DFT results

With r2SCAN, we obtain for AlNaI4 (space group No. 82) a hole mass (harmonic mean over directions) of 2.136 m_e.

With vdW-DF-cx, we obtain for Zn3CaGe (space group No. 107) (remark: doubtful: it includes the strain energy of another functional's geometry) a formation energy of -0.36 eV/atom.

With PBEsol, we obtain for Zn2AuSrSi (space group No. 42) a density of states within about 0.4 eV of the Fermi level of 0.319 states/eV per atom, a highest zone-centre vibration of the computed cell of 316.6 cm⁻¹ and an energy of mixing from SrAuZn3 and SrAuSi3 in the I4mm structure of -76.07 meV/atom.

With PBEsol, we obtain for ZrBa6S8 (space group No. 225) a longitudinal speed of sound in a polycrystal of 4.389 km/s, a transverse speed of sound in a polycrystal of 2.492 km/s and an elastic Debye temperature of 260.3 K.

Calculations on Ta2SrO6 (space group No. 162) with r2SCAN yield a lowest optical phonon at the zone centre (negative if imaginary) of 10.14 cm⁻¹, a mean lattice thermal conductivity at 300 K of 4.900 W/(m K), a lattice thermal conductivity across the c axis at 300 K of 5.782 W/(m K), a lattice thermal conductivity along the c axis at 300 K of 3.136 W/(m K) and a mean lattice thermal conductivity at 300 K with a single isotope of each element of 4.904 W/(m K).

With PET-MAD-S 1.6 (machine-learned potential), we obtain for MoSi2-type PdZr2 (space group No. 139) (+4.5% shear strain between [110] and [001]) (remark: without LO-TO splitting) a highest zone-center phonon of 209 cm-1.

Calculations on BaGe2O3 (space group Imma) with PBEsol yield a bulk modulus of 44 GPa.

Calculations on AlB2 (space group No. 191) (+1% uniaxial strain along [0001]) with HISS yield a density of states within about 0.2 eV of the Fermi level of 0.105 states/eV per atom, an energy relative to the unstrained cell of 1.198 meV/atom and a uniaxial stress, positive in tension of 4.004 GPa.

With r2SCAN+rVV10, we obtain for V4TeSe (space group No. 74) a volume of 17.3 Å³/atom.

Calculations on SnSi3Ge4 (space group No. 160) with HSE06 yield a calculated smallest direct gap of 0.453 eV.

Calculations on GeSb4STe6 (space group No. 164) with LDA (remark: doubtful: the gap is so narrow that the bands may be inverted) yield a hole mass (harmonic mean over directions) of 0.110 m_e.

With LDA, we obtain for TaKO3 (space group No. 221) (started as P4mm) (remark: without LO-TO splitting) a highest zone-center phonon of 564 cm-1. In experiments on TaKO3 (Pm-3m), the highest zone-centre phonon is 546 cm⁻¹ (single crystal, 300 K, hyper-Raman scattering).

Calculations on La8Se3O (space group No. 8) with r2SCAN yield a density of 5.744 g/cm³, a mean distance to the nearest neighbour of 2.818 Å, a lattice constant a of 27.39 Å, a lattice constant b of 4.066 Å, a lattice constant c of 7.303 Å and a β of the conventional cell of 104.2 °.

With HSE06, we obtain for MgSrSi4 (space group No. 191) a calculated band gap of 0.00 eV.

Calculations on AgNaF2 (space group No. 11) (-1% uniaxial strain along [100]) with PBEsol yield an energy relative to the unstrained cell of 0.219 meV/atom and a uniaxial stress, positive in tension of -0.544 GPa.

Calculations on Ni3PdO4 (space group Fmmm) with r2SCAN yield a density of states within about 0.4 eV of the Fermi level of 0.368 states/eV per atom, a shear modulus (Hill average) of 54.53 GPa, a Young's modulus (Hill average) of 150.3 GPa, a highest zone-centre vibration of the computed cell of 673.6 cm⁻¹, an energy of mixing from PdO and NiO in the P42/mmc structure of 11.50 meV/atom and a Poisson's ratio (Hill average) of 0.378.

With PBEsol, we obtain for LaLuNi6Cu4 (space group P6/mmm) an elastic constant C33 of 288.2 GPa, an elastic constant C44 of 65.18 GPa, a highest zone-centre vibration of the computed cell of 332.0 cm⁻¹, an energy of mixing from LaNi3Cu2 and LuNi3Cu2 in the P6/mmm structure of 4.318 meV/atom, a Poisson's ratio (Hill average) of 0.306 and a longitudinal speed of sound in a polycrystal of 5.081 km/s.

Calculations on Mg2STe (space group No. 160) with HISS+SOC yield a calculated smallest direct gap of 2.429 eV.

Calculations on Sn2TiTe6 (space group C2/m) with r2SCAN+rVV10 yield a bulk modulus of 28 GPa.

Calculations on Zn2Ni3Y (space group No. 65) with PBEsol yield a density of states within about 0.2 eV of the Fermi level of 0.657 states/eV per atom, a shear modulus (Hill average) of 61.59 GPa, a Young's modulus (Hill average) of 160.7 GPa, a Drude plasma energy (mean over directions) of 4.389 eV, a resistivity times mean free path, ρλ (mean over directions) of 10.69 10⁻¹⁶ Ω m² and a Poisson's ratio (Hill average) of 0.304.

Calculations on Nb2Ta3CN4 (space group No. 156) with r2SCAN yield a calculated band gap of 0.00 eV.

Calculations on NaGeNO (space group No. 59) with PBEsol (remark: doubtful) yield a hole mass (harmonic mean over directions) of 0.660 m_e.

Calculations on AlIn2NAs2 (space group No. 119) with r2SCAN yield a formation energy of -0.24 eV/atom.

With LDA, we obtain for Sb4Al4NAs7 (space group R3m) (remark: doubtful: it includes the strain energy of another functional's geometry) a formation energy of -0.01 eV/atom.